Within r²SCAN, LuInNb2O8 (Cm) is found to have a mean electron effective mass of 1.47 m_e.
trigonal Ga6 In2 S1 Se7 (#156) (+1% biaxial strain in the (0001) plane, other dimensions held) was studied in r²SCAN+D3(BJ), where its lowest optical phonon at the zone centre (negative if imaginary) equals 11.08 cm⁻¹.
When SrBiO3 (P21/c) is measured, the volume is 15.38 Å³/atom (diffraction). SrBiO3 (R3) was studied in r²SCAN, where its volume equals 16.2 Å³/atom.
Within rev-vdW-DF2, trigonal S2 Se1 Te1 Zr2 (#156) is found to have a density of states within about 0.2 eV of the Fermi level of 0.279 states/eV per atom.
Experiment gives BeSe (F-43m) a highest zone-centre phonon of 501 cm⁻¹ (film, Raman scattering). Within r²SCAN, B3 BeSe (+3% biaxial strain in the (001) plane) (remark: without LO-TO splitting) is found to have a highest zone-center phonon frequency of 472 cm-1.
Experiment gives O2 S1 (Aea2) a highest zone-centre phonon of 1322 cm⁻¹ (infrared absorption). Within HSE06+D3(BJ), tetragonal O2 S1 (#135) (remark: without LO-TO splitting) is found to have a highest zone-center phonon frequency of 1300 cm-1.
orthorhombic C1 Mo2 N1 Ru2 (#44) was studied in GGA-PBEsol (remark: without LO-TO splitting), where its highest zone-center phonon frequency equals 647 cm-1.
Cu4Si (I4/m) was studied in optPBE-vdW, where its volume equals 12.3 Å³/atom.
Within HSE, SrCaIr2Fe2Ge4 (C222) is found to have a formation energy of -0.49 eV/atom.
Within AM05, pyrite-type ZnO<sub>2</sub> (+2% biaxial strain in the (001) plane) is found to have a lowest optical phonon at the zone centre (negative if imaginary) of 125.9 cm⁻¹.
AgCuGa2Se2Te2 (C2) was studied in MS2 (remark: doubtful: it includes the strain energy of another functional's geometry), where its formation energy equals -0.30 eV/atom.
Within v2-sregTM, trigonal Cu2 O4 Sc1 Y1 (#164) is found to have a mean electron effective mass of 0.92 m_e.
hexagonal Sc2 Ti1 Zn6 (#191) was studied in GGA-PBEsol, where its bulk modulus equals 96 GPa.
MgTi2Mo (P4/mmm) was studied in HSE, where its lowest optical phonon at the zone centre (negative if imaginary) equals 116.8 cm⁻¹.
Within GGA-PBEsol, tetragonal Al2 Ga1 N4 Sc1 (#111) is found to have a long-wavelength refractive index (mean over directions) of 2.389 and a birefringence (extraordinary less ordinary index) of 0.015.
Within DFT-LDA, tetragonal Ba4 P1 Sb1 (#123) is found to have a volume of 38.4 Å³/atom.
Within rVV10, monoclinic S3 Se3 V1 W2 (#8) is found to have a density of states within about 0.2 eV of the Fermi level of 0.411 states/eV per atom.
Ga7P3As4 (R3m) was studied in GAM (remark: doubtful: it includes the strain energy of another functional's geometry), where its formation energy equals -0.29 eV/atom.
Within rVV10, triclinic As1 Hg2 I2 (#2) is found to have a hole mass (harmonic mean over directions) of 0.650 m_e, a shear modulus (Hill average) of 7.99 GPa, a Young's modulus (Hill average) of 21.03 GPa, a Poisson's ratio (Hill average) of 0.317 and a longitudinal speed of sound in a polycrystal of 2.053 km/s.
Experiment gives CuAsS (Pnma) a volume of 19.37 Å³/atom (diffraction). Within PET-OMAD-S (machine-learned potential), lautite (CuAsS) (#62) is found to have a volume of 18.9 Å³/atom.
cubic Cs<sub>2</sub>NaAlF<sub>6</sub> (+2% biaxial strain in the (001) plane, other dimensions held) was studied in HSE, where its calculated smallest direct gap equals 8.720 eV, its energy relative to the unstrained cell equals 3.040 meV/atom and its mean in-plane stress, positive in tension equals 1.398 GPa.
trigonal C4 Hf2 Si1 Ti1 (#156) was studied in GGA-PBEsol, where its volume equals 13.7 Å³/atom.
trigonal C4 Si2 V1 W1 (#156) was studied in SevenNet-0 (machine-learned potential), where its lowest optical phonon at the zone centre (negative if imaginary) equals 51.03 cm⁻¹.
Within HSE, GeAs (I4mm) is found to have a lowest optical phonon at the zone centre (negative if imaginary) of 156.8 cm⁻¹.
Within DFT-LDA, monoclinic Fe3 Ni5 (#10) is found to have a net magnetic moment of 1.34 μB/atom.
Within revTPSS, Be2CuGaSe4 (I-42m) is found to have a calculated band gap of 1.78 eV.
rhombohedral Ir2 Zn3 (#166) was studied in HSE, where its volume equals 13.9 Å³/atom.
rhombohedral Al4 Ni1 Pt1 Rh2 (#166) (+4.5% shear strain between [1-100] and [0001]) was studied in HSEsol, where its calculated band gap equals 0.00 eV.
Within SevenNet-l3i5+D3(BJ) (machine-learned potential), gamma-GaSe (R3m) (-1% uniaxial strain along [1-100]) is found to have a lowest optical phonon at the zone centre (negative if imaginary) of 46.15 cm⁻¹.
rhombohedral As2 Ba1 Mg2 O8 (#148) (at 1.5 GPa) was studied in HSE, where its calculated smallest direct gap equals 5.745 eV.
rhombohedral Al4 As4 In1 P1 (#160) was studied in PET-OMat-S+D3(BJ) (machine-learned potential) (remark: without LO-TO splitting), where its highest zone-center phonon frequency equals 438 cm-1.
Mo3Se4Te2 (P-3m1) was studied in HSE, where its density of states within about 0.2 eV of the Fermi level equals 0.229 states/eV per atom.